In experiments on unstrained V2O3 (R-3c), the ordered moment is 1.2 μB (for V). corundum vanadium sesquioxide (space group R3̄c, No. 167) (+2.4% [0001] uniaxial strain, lateral dimensions fixed) was studied in PBEsol, where its maximum local spin moment equals 0.815 Bohr magnetons, its strain energy per atom equals 7.176 meV atom⁻¹ and its σ (uniaxial, tension positive) equals 10.08 GPa.

Within PBE, VNb₅N₃ (space group Cm, No. 8) (under biaxial strain of +0.75% in the (001) plane) is found to have a cell parameter a of 5.276 Å, a lattice constant b of 9.187 Å, a lattice parameter c of 4.897 Å, a theoretical density of 7.803 g/cm³, an avg. NN distance rNN of 2.111 Å and a shortest Nb–neighbor distance in the first coordination shell of 2.135 Å.

Measurements on BN (phase not stated) find a band gap of 6.4 eV (300 K, indirect). w-BN (space group P63mc) was studied in GW (G0W0 from PBE), where its calculated bandgap equals 6.8 eV.

Within PBE, ZrBaO₂ (space group R3m, No. 160) is found to have a cell parameter a of 3.745 Å, a lattice parameter c of 20.74 Å, a theoretical density of 5.153 g/cm³, an avg. NN distance rNN of 2.183 Å, a shortest Ba–neighbor distance in the first coordination shell of 2.629 Å and a maximum first-shell bond length around barium of 2.629 Å.

Within PBE, TiNbSi4 (space group Amm2) (-3% biaxial strain in the (001) plane) is found to have a DOS near EF (about ±0.2 eV) of 0.460 states/eV per atom, a strain energy per atom of 31.21 meV atom⁻¹ and a ⟨σ∥⟩ (tension positive) of -11.61 GPa.

Al₈P₃As₅ (space group Amm2, No. 38) was studied in HSE06@PBE, where its calculated bandgap equals 2.0 eV.

Within rev-vdW-DF2, SnZnO₂ (space group Pm, No. 6) is found to have a ΔEf of -1.3 eV/atom.

Experiment gives unstrained SiO2 (P3221) a volume of 12.55 Å³/atom (diffraction). Within PBEsol, α-quartz silica (+1.5% [11̄00] uniaxial strain) is found to have a cell volume per atom of 13 Å³/atom.